Simulation summary

Th2Ge2Te (space group I4/mmm), (001) surface
functional: r2SCAN+rVV10
E_surf: 0.50 J/m2

Si: the Si(001) surface with 1 C, 1 O and 2 H added, and 1 Si removed, structure 448725
functional: PBEsol
energy relative to the starting structure: -4.00 eV

trigonal Th2N2Se (space group P-3m1)
functional: r2SCAN meta-GGA
K0: 123 GPa

KSnP (space group P63mc)
functional: r2SCAN+rVV10
cell volume per atom: 29.1 Å3/atom

orthorhombic Nd4O4Se3 (space group Amm2)
functional: r2SCAN meta-GGA
cell volume per atom: 20.1 Å3/atom
experiment: volume = 19.66 Å³/atom (293 K, diffraction)

tetragonal ErRh2B2C (space group I4/mmm)
functional: r2SCAN meta-GGA
heat of formation: -0.67 eV per atom

hexagonal MgPd2Sn (space group P63/mmc)
functional: r2SCAN meta-GGA
net magnetic moment μ: 0.00 μB per atom

LiCu (space group Pm-3m), (111) surface
functional: r2SCAN+rVV10
E_surf: 0.92 J/m2

hexagonal La3CuHfS7 (space group P63)
functional: r2SCAN meta-GGA
shear modulus G: 25 GPa
E: 61 GPa

orthorhombic LaNiSn2 (space group Cmcm)
functional: r2SCAN meta-GGA
net magnetic moment μ: 0.00 μB per atom

triclinic Y2HgS4 (space group P-1)
functional: r2SCAN+rVV10
heat of formation: -1.75 eV per atom

AlAs, doped with 10^18.1 cm⁻³ Be, grown at 600 °C with anion share 0.55
functional: r2SCAN
log₁₀ of the hole density in cm⁻³: 17.94
acceptor ionisation energy: 0.0578 eV
log₁₀ of the charge carried by compensating defects in e per cm³: 12.29
chemical potential excess over saturation: -0.278 eV